First-principles data

orthorhombic Mg1 Pb2 (space group Pnma) by HISS => computed band-gap energy 0.00 eV
cubic double perovskite Ba2YNbO6, uniaxial strain ε = +1% along [111] by WC => computed band-gap energy 3.02 eV; vs experimental value: unstrained Ba2YNbO6 (Fm-3m): band gap 3.8 eV (powder, diffuse reflectance)
orthorhombic La2 Ni2 O5 (space group Pbam) by PBEsol+DMFT => computed band-gap energy 0.71 eV
cubic Al1 Fe1 Os1 Ti1 (space group F-43m), under biaxial strain of +3.6% in the (001) plane by DFT-LDA => computed band-gap energy 0.00 eV
rhombohedral F6 In1 Ta1 (space group R-3) by TASK => computed band-gap energy 4.39 eV
monoclinic As1 P1 Sb2 Sc4 (space group P2/m) by HSE => computed band-gap energy 0.00 eV
TaMnIrNi (space group Pmmm) by PBEsol+DMFT => computed band-gap energy 0.00 eV
orthorhombic Cl1 Cs2 Cu1 I5 Mn1 (space group Fmm2), 120° spiral magnetic order by GGA-PBEsol => computed band-gap energy 0.48 eV
tetragonal Br2 Cl4 Cs1 Nb1 Rb1 (space group I-4m2), uniaxial strain ε = -3% along [001] by GGA-PBEsol => computed band-gap energy 0.00 eV
MnPt2Co3 (space group C2/m), +0.75% uniaxial strain along [010] by HISS => computed band-gap energy 0.00 eV
cubic Ag4 Cu1 In1 (space group F-43m) by GGA-PBEsol => computed band-gap energy 0.00 eV
trigonal Cd1 Mg2 S4 Zn1 (space group P3m1), P3m1 configuration, 20% heteroatomic pairs by HSE => computed band-gap energy 3.04 eV
CaSbAsO6 (space group P312) by DD-RSH-CAM => computed band-gap energy 6.87 eV
monoclinic Au1 Ga1 S1 Te1 (space group Cc) by AM05 => computed band-gap energy 1.44 eV
Pt8Zr (space group I4/mmm) by HSE => computed band-gap energy 0.00 eV
trigonal Au1 Ba6 Ni1 (space group P-31c), +1.5% [1-100]/[0001] shear strain by HISS => computed band-gap energy 0.00 eV